Calculated properties

compound  symmetry  system  functional  remark  result  observed
Pt3Hg  Pm-3m  (111)-plane biaxial strain: +1.6%, cell clamped out of plane  DFT (LDA)  without LO-TO splitting  top optical phonon 174 cm⁻¹  -
HfO2 (hafnium oxide)  -  freestanding sheet  DFT-PBEsol  -  mean electron mass 1.42 electron masses  -
Nb3Mo3PtAl  R3  -  SevenNet-l3i5 (machine-learned potential)  -  volume 17 Å³ per atom  -
ZnGeN2  R3m  -  PBE+D3(BJ)  -  density 5.896 g/cm³; mean distance to the nearest neighbour 1.880 Å; lattice constant a 3.198 Å; lattice constant c 15.84 Å  -
2H-silicon carbide  -  -1.5% axial strain in the [11-20] direction  DFT-PBEsol  -  volume 10 Å³ per atom  unstrained SiC (P63mc): volume 10.34 Å³/atom (diffraction)
Nb2CN  Imma  -  vdW-DF-cx  -  density of states within about 0.4 eV of the Fermi level 0.367 states/eV per atom  -
α-quartz SiO2  P3121  -2% biaxial strain in the (0001) plane  DFT-PBE  -  energy relative to the unstrained cell 3.369 meV/atom; mean in-plane stress, positive in tension -1.685 GPa  -
GeSiN2O  Cc  (001) biaxial strain, ε = +3%  DFT (LDA)  -  mean electron mass 0.43 electron masses  -
NiSi2  Fm-3m  -  DFT-PBEsol  -  density 4.873 g/cm³; mean distance to the nearest neighbour 2.334 Å; lattice constant a 5.390 Å; mean distance from the Ni site to its 8 nearest neighbours 2.334 Å  density 4.83 g/cm³ (cubic, 298 K), a = 5.406 Å (cubic Fm-3m, diffraction)
YAl3O6  R3  uniaxially strained by +2.4% along [0001], zero transverse strain  GLLB-SC  -  mean electron mass 0.45 electron masses  -
CuGaS2 (copper gallium sulfide)  P3m1  -  DFT-PBEsol  -  density 4.427 g/cm³; mean distance to the nearest neighbour 2.232 Å; lattice constant a 3.733 Å; lattice constant c 6.137 Å; mean distance from the S site to its 4 nearest neighbours 2.297 Å  CuGaS2 (chalcopyrite, I-42d): density 4.35 g/cm³
Pb2TiSnO6  P4/mmm  -  DFT-PBEsol  -  density 8.785 g/cm³; mean distance to the nearest neighbour 2.139 Å; lattice constant a 5.645 Å; lattice constant c 4.015 Å; mean distance from the Pb site to its 12 nearest neighbours 2.828 Å  -